At the r2SCAN meta-GGA level, wurtzite MgTe (+1% biaxial strain parallel to (0001)) shows an atomic volume of 34.1 Å^3/atom. Experiment gives unstrained MgTe (P63mc) a volume of 32.42 Å³/atom (diffraction).

At the PBE+U level, Na2H2OS (Pm) shows an atomic volume of 15.0 Å^3/atom.

At the r2SCAN meta-GGA level, Al4PSb3 (Pmm2) shows an atomic volume of 27.0 Å^3/atom.

According to PET-OMAD-S+D3(BJ) (machine-learned potential), NbOCl3 (P42/mnm) has an atomic volume of 21.5 Å^3/atom. Experimentally, it has a volume of 23.40 Å³/atom (diffraction).